{"compound": "orthorhombic lithium titanium sulfide (Li2TiS3)", "space_group": "Imm2", "method": "r2SCAN+rVV10", "formation energy [eV per atom]": -1.54}
{"compound": "ZrAs", "space_group": "Fm-3m", "method": "PBEsol", "rise of pressure for each kelvin at fixed volume and 300 K by PBEsol [MPa/K]": 3.92}
{"compound": "monoclinic sodium magnesium aluminum phosphide (NaMg4AlP4)", "space_group": "C2/m", "method": "r²SCAN", "net magnetic moment [μB per atom]": 0.00}
{"compound": "tetragonal rubidium tetrafluoroaluminate (RbAlF4)", "space_group": "P4/mbm", "method": "r²SCAN", "net magnetic moment [μB per atom]": 0.00}
{"compound": "LiTl", "space_group": "Pm-3m", "method": "anisotropic Eliashberg theory in r2SCAN", "superconducting temperature by anisotropic Eliashberg theory in r2SCAN [K]": 3.0}
{"compound": "tetragonal tantalum cadmium lead antimonide (TaCdPbSb)", "space_group": "P4/nmm", "method": "r²SCAN", "formation energy [eV per atom]": 0.00}
{"compound": "trigonal lithium silver cerium chloride (LiAgCeCl6)", "space_group": "P312", "method": "r2SCAN+rVV10", "volume [Å³ per atom]": 24.7}
{"compound": "tetragonal magnesium zinc oxide (Mg3ZnO4)", "space_group": "I4/mmm", "method": "a calculation of effective masses (r2SCAN on HSE06's structure, without spin-orbit coupling)", "hole mass in the lightest direction [mₑ]": 0.57, "holes' distance to the next band at their edge [eV]": 0.78, "electrons' least distance to the next band, among the states near their edge [eV]": 4.62, "holes' least distance to the next band, among the states near their edge [eV]": 0.70}
{"compound": "tetragonal lithium magnesium titanium oxide (Li2MgTiO4)", "space_group": "I-4m2", "method": "r²SCAN", "density [g/cm³]": 3.50, "energy above competing phases [meV/atom]": 23}
{"compound": "orthorhombic tin monosulfide (SnS)", "space_group": "Pnma", "method": "HSE06+D3", "net magnetic moment [μB per atom]": 0.00}
{"compound": "tetragonal sodium yttrium nitride (NaYN)", "space_group": "P4/nmm", "method": "PBEsol", "formation energy [eV per atom]": -1.16}
{"compound": "rhombohedral Re4Tc intermetallic", "space_group": "R-3m", "method": "r²SCAN", "volume [Å³ per atom]": 14.6}
{"compound": "BiAsO4", "space_group": "I41/a", "method": "vdW-DF-cx", "volume [Å³ per atom]": 12.7, "experiment": "volume 12.58 Å³/atom (diffraction)"}
{"compound": "1T-tantalum disulfide", "method": "r2SCAN+rVV10", "net magnetic moment [μB per atom]": 0.00}
{"compound": "HgIn2Se4", "space_group": "I-42m", "method": "r²SCAN", "net magnetic moment [μB per atom]": 0.00}
{"compound": "orthorhombic strontium calcium zirconium oxide (SrCaZr2O6)", "space_group": "Pmc21", "method": "G0W0@r2SCAN", "least direct gap by G0W0 from r2SCAN [eV]": 6.13, "excess of the least direct gap over the band gap by G0W0 from r2SCAN [eV]": 0.04}